Simulation summary

- ZnSeO4 (space group Pnma): GGA-PBE average volume per atom 13.3 Å³/atom
- ordered Bi2Se0.5Te2.5 (space group Cm), under an applied pressure of 4 GPa: r²SCAN+D3(BJ) average volume per atom 30.0 Å³/atom
- CuHf (space group Pm-3m): revPBE average volume per atom 17.5 Å³/atom
- zinc-blende Si0.5Ge0.5, -0.5% (001) biaxial strain: r²SCAN average volume per atom 21.2 Å³/atom
- KLaHf2O6 (space group Amm2), at 8 GPa: GGA-PBEsol average volume per atom 13.0 Å³/atom
- MgZn5O6 (space group Cm): MACE-MPA-0+D3(BJ) (machine-learned potential) average volume per atom 12.1 Å³/atom
- Na2Si2Se5 (space group Cmcm), -2.25% (100) biaxial strain: GGA-PBEsol average volume per atom 25.6 Å³/atom
- orthorhombic LaVO3, spins antiparallel between neighbouring (110) planes: GGA-PBE average volume per atom 12.1 Å³/atom [observed: LaVO3 (Pnma): volume = 12.11 Å³/atom (diffraction)]
- NbWS4 (space group P-6m2): GFN1-xTB (tight binding) average volume per atom 16.8 Å³/atom
- Sr3CdFe2O6 (space group C2/m): PW91 average volume per atom 14.5 Å³/atom
- ordered ZrGe0.5Si0.5O4 (space group P-4m2): PET-OMat-S (machine-learned potential) average volume per atom 24.9 Å³/atom
- ZrSb2 (space group Fddd): MACE-MPA-0 (machine-learned potential) average volume per atom 23.0 Å³/atom [observed: ZrSb2 (Pnnm): volume = 24.13 Å³/atom (diffraction)]
- W2ZrS6 (space group P3m1), -1.5% (0001) biaxial strain: PBE+D3(BJ) average volume per atom 18.0 Å³/atom
- ordered Ge0.5Si2.5N4 (space group F-43m): PW91 average volume per atom 8.7 Å³/atom
- fluorite-type AuAl2, uniaxially strained by -0.5% along [111]: EAM (force field) average volume per atom 19.9 Å³/atom [observed: unstrained AuAl2 (Fm-3m): volume = 18.00 Å³/atom (diffraction)]
- Al3N2Sb (space group P3m1): LDA average volume per atom 14.8 Å³/atom
- CoAgCuPd (space group P3m1), +1.6% (0001) biaxial strain: SevenNet-l3i5 (machine-learned potential) average volume per atom 15.9 Å³/atom
- MgAl2O4 (space group Imma), +2.4% biaxial strain in the (010) plane: PET-OMat-S (machine-learned potential) average volume per atom 9.9 Å³/atom [observed: unstrained MgAl2O4 (Fd-3m): volume = 9.87 Å³/atom (diffraction)]
- W2C (space group P-31m): GGA-PBE average volume per atom 12.7 Å³/atom
- Cu2Nb3S6Te (space group Amm2): GGA-PBEsol average volume per atom 18.0 Å³/atom
- Mg2ZnO3 (space group C2/m), +0.75% (001) biaxial strain: rigid-ion Morse (force field) average volume per atom 9.5 Å³/atom
- Zn3SSe2 (space group I-4m2): GGA-PBE average volume per atom 22.6 Å³/atom
- FePd6Au (space group P4/mmm): GGA-PBE average volume per atom 15.4 Å³/atom
- L10 FeNi (space group P4/mmm), uniaxially strained by -1% along [110]: LDA average volume per atom 10.3 Å³/atom [observed: unstrained FeNi (P4/mmm): volume = 11.49 Å³/atom (diffraction)]
- ordered Na0.5Li0.5CuSe (space group Immm), -2% (001) biaxial strain: PET-OMat-S+D3(BJ) (machine-learned potential) average volume per atom 23.0 Å³/atom
- Ca2ZrPbO6 (space group P4/mmm): SevenNet-l3i5 (machine-learned potential) average volume per atom 14.8 Å³/atom
- Sb2Se2Te (space group R-3m): PBE+D3(BJ) average volume per atom 27.9 Å³/atom [observed: Sb2Se2Te (R3m): volume = 28.79 Å³/atom (diffraction)]
- Co6TiSiGe5 (space group P6mm), under an applied pressure of 5 GPa: PET-OMat-S (machine-learned potential) average volume per atom 12.4 Å³/atom
- Pb3Se2Te (space group Immm), uniaxially strained by -2.4% along [010]: GFN1-xTB (tight binding) average volume per atom 26.7 Å³/atom
- NaCl-type SrSe, +2% (001) biaxial strain: PET-MAD-S 1.6 (machine-learned potential) average volume per atom 31.9 Å³/atom [observed: unstrained SrSe (Fm-3m): volume = 30.23 Å³/atom (diffraction)]
- Na2H2SbCl (space group Pm), under an applied pressure of 1 GPa: PET-MAD-S 1.6 (machine-learned potential) average volume per atom 19.8 Å³/atom
- ordered InAs0.4Sb0.6 (space group R3m), under an applied pressure of 2 GPa: GGA-PBE average volume per atom 32.3 Å³/atom